crystal; space group; theory; mean atomic volume [Å^3/atom]; lab value
Ca2MgPt2; C2/c; r²SCAN; 22.3; -
FeV5(PO4)6; P1; r²SCAN+U; 11.9; -
Ra2MnCmO6; Fm-3m; r²SCAN+U; 14.7; -
SrPd3Ge2; Imma; r²SCAN; 18.7; -
CsHoZnSe3; Cmcm; r²SCAN+rVV10; 29.3; volume 29.64 Å³/atom (153 K, diffraction)
C17H18N2S2; P-1; r²SCAN+rVV10; 9.8; -
γ-NH4I; -; r²SCAN+rVV10; 13.2; -
CsCo2PuBr8; R-3; r²SCAN+U; 34.5; -
Pt2SbTe; R3m; r²SCAN+rVV10; 22.4; -
K3Sc(BO3)2; P-3m1; r²SCAN; 13.9; -
La2MgAl7; P-4m2; r²SCAN; 21.8; -
Rb2LiLa(BO3)2; P21/c; r²SCAN; 15.0; volume 15.03 Å³/atom (296 K, diffraction)
Pd6AuIn; C2/m; r²SCAN; 15.7; -
Ba3GaO; Pm-3m; r²SCAN+rVV10; 31.5; -
RbAgMn2Br6; C2/c; r²SCAN+U+rVV10; 32.9; -
K2Np(BO3)2; R-3m; r²SCAN; 14.1; -
ZrCu2Al4; P21/m; r²SCAN; 15.3; -
Cs2AgAcI6; P-3m1; r²SCAN+rVV10; 45.3; -
K2VS3; P-1; r²SCAN+rVV10; 26.8; -
Ca2BiSb2; Immm; r²SCAN+rVV10; 30.0; -
C14H12BBrF4O2; P-1; r²SCAN+rVV10; 10.1; -
Sr2Au3Sn5; Ibam; r²SCAN; 26.3; -
BaPt2Si2; C2/m; r²SCAN; 22.5; -
Ba5Au2O2; C2/m; r²SCAN+rVV10; 30.9; -